With r2SCAN, we obtain for Ca2TiMnO6 (P4/mmm) (remark: not the ground state; doubtful: it includes the strain energy of another functional's geometry) an E_f of -2.99 eV/atom.

Calculations on BaSnSe2Te (No. 160) with r²SCAN+rVV10 (remark: doubtful: it includes the strain energy of another functional's geometry) yield an E_f of -0.83 eV/atom.

With r²SCAN+D3(BJ), we obtain for β-Ge3N4 (P63 starting geometry) (remark: doubtful: it includes the strain energy of another functional's geometry) an E_f of -0.21 eV/atom. In experiments on Ge3N4 (phase not stated), the formation enthalpy is -68.2 kJ/mol (298 K).

Calculations on ErPrCo12P7 (P-6) with PBE yield an E_f of -0.78 eV/atom.

Calculations on Hf2NbNiSi4 (No. 6) with PBEsol yield an E_f of -0.58 eV/atom.

Calculations on TiNbCN (No. 160) with PET-OMat-S (machine-learned potential) yield an E_f of -1.07 eV/atom.

With MS2, we obtain for Li6NBr3 (No. 87) (relaxed from the Cm phase) (remark: doubtful: it includes the strain energy of another functional's geometry) an E_f of -1.14 eV/atom.

With r2SCAN, we obtain for ordered Sn0.25Ge0.5Si0.25O2 (No. 10) (remark: doubtful: it includes the strain energy of another functional's geometry) an E_f of -2.06 eV/atom.

With optB88-vdW, we obtain for MgZnO2 (Cm) (remark: doubtful: it includes the strain energy of another functional's geometry) an E_f of -2.33 eV/atom.

With SevenNet-l3i5 (machine-learned potential), we obtain for TiAlN2 (P-4m2) an E_f of -1.31 eV/atom.

Calculations on ordered Hf0.5Ti0.5Se2 (No. 11) with PBEsol yield an E_f of -1.13 eV/atom.

With PBEsol, we obtain for Co3GaSnS2 (R-3m) an E_f of -0.45 eV/atom.

With PBEsol, we obtain for ordered Sc0.5Al0.5N (No. 123) an E_f of -1.57 eV/atom.

With PBE, we obtain for TaFe2 (Fd-3m) (remark: doubtful: it includes the strain energy of another functional's geometry) an E_f of -0.19 eV/atom. Experimentally, TaFe2 (P63/mmc) has a formation enthalpy of -13.8 kcal/mol (298 K).

Calculations on TaNbBi2 (Pc) with PBEsol yield an E_f of 0.37 eV/atom.

With LDA, we obtain for ZnSe (remark: doubtful: it includes the strain energy of another functional's geometry) an E_f of -0.65 eV/atom. In the lab, ZnSe (F-43m) shows a formation enthalpy of -160 kJ/mol (298 K, thermochemical tables).

With PBE, we obtain for PtPdNi2 (No. 99) an E_f of -0.02 eV/atom.

With SCAN, we obtain for IrVO3 (R3c) (remark: not the ground state; doubtful: it includes the strain energy of another functional's geometry) an E_f of -1.64 eV/atom.

With PBEsol, we obtain for SnGeSi2O8 (Pm) an E_f of -2.16 eV/atom.

With PET-MAD-S 1.6+D3(BJ) (machine-learned potential), we obtain for ordered Mg0.25Cd0.25Zn0.5Se (No. 6) an E_f of -0.97 eV/atom.

Calculations on Ga2AlAs3 (R3) with PBE+D3(BJ) yield an E_f of -0.35 eV/atom.

With revTPSS, we obtain for H2Zn2SiO5 (No. 44) (remark: doubtful: it includes the strain energy of another functional's geometry) an E_f of -1.65 eV/atom. As measured, it has a formation enthalpy of -3865 kJ/mol for Zn4Si2H4O10, or -2.003 eV/atom (298.15 K, melt solution calorimetry).

Calculations on TiNbSi4 (No. 38) with PBEsol yield an E_f of -0.59 eV/atom.

Calculations on SnPbTe2 (No. 31) with PBE (remark: doubtful: it includes the strain energy of another functional's geometry) yield an E_f of -0.34 eV/atom.

Calculations on Sn2O3 (Cmcm) with PBE (remark: doubtful: it includes the strain energy of another functional's geometry) yield an E_f of -1.37 eV/atom.

With PBEsol, we obtain for Sn3S2Se (No. 139) an E_f of -0.45 eV/atom.

With PBEsol, we obtain for In5PNSb3 (No. 160) an E_f of 0.13 eV/atom.

Calculations on CoPd2Si6 (No. 164) with PBE yield an E_f of -0.29 eV/atom.

Calculations on Hf2HgN2 (P4mm) with rSCAN (remark: doubtful: it includes the strain energy of another functional's geometry) yield an E_f of -0.95 eV/atom.

Calculations on EuAuHg2In3 (No. 59) with PBE+U yield an E_f of -0.33 eV/atom.

Calculations on Cs2BiSbTe4 (No. 12) with r2SCAN yield an E_f of -0.68 eV/atom.

Calculations on tetragonal PbTiO3 with PBEsol yield an E_f of -2.39 eV/atom. When it is measured, the formation enthalpy is -2.4847 eV/atom (macedonite, 298.15 K).